| compound | space group | case | functional | remark | calculated band gap [eV] | lab value |
|---|---|---|---|---|---|---|
| ordered Ag₃AuTe₁.₅Se₀.₅ | R3 | - | HSE06 | - | 0.9 | - |
| VNbP₂ | Pmc2₁ | keeping the VWP₂ lattice | r2SCAN | - | 0.0 | - |
| Ag₃Cu₅ | Cmmm | - | SCAN | - | 0.0 | - |
| ordered Ba₀.₅Sr₀.₅SbO₂Cl | Amm2 | - | GW (G0W0@r2SCAN) | - | 4.7 | - |
| NaNbS₂ | P6̄m2 | - | WC | - | 0.5 | - |
| ordered Ba₀.₇₅Sr₀.₂₅GaSi | P6̄m2 | -0.75% [0001] uniaxial strain | HISS | - | 0.0 | - |
| MnCu₄In | F4̄3m | +3% axial strain along [110] at fixed cross-section | r2SCAN+rVV10 | - | 0.0 | - |
| ordered Mg₀.₂₅Zn₀.₇₅S | P4̄3m | keeping the Zn₃CdS₄ lattice | LDA | - | 2.0 | Mg0.25Zn0.75S (alloy, P63mc): band gap 3.95 eV (film, 300 K, optical transmission) |
| GePtS₂Se₂ | Imm2 | - | GW (G0W0@r2SCAN) | - | 1.2 | - |
| AgCuCl6 | R-3 | - | HSE06 | doubtful: a missing or small moment may come from starting with too little spin, or none | 0.0 | - |
| NbWMoMn | Imm2 | - | HSE06 | - | 0.0 | - |
| Ge₂Sb₂Se₅ | R3m | - | r2SCANh+SOC | - | 0.2 | - |
| ScIn₃Ga₂N₆ | P3m1 | - | DD-RSH-CAM | - | 2.0 | - |
| ordered Hg₀.₇₅Zn₀.₂₅Se | R3m | - | HSE06 | - | 0.2 | - |
| FeB-type HfSi | - | +1.5% (100) biaxial strain | HSE06 | - | 0.0 | - |
| SrMgSb | I4/mmm | at 8 gigapascals | LDA | - | 0.0 | - |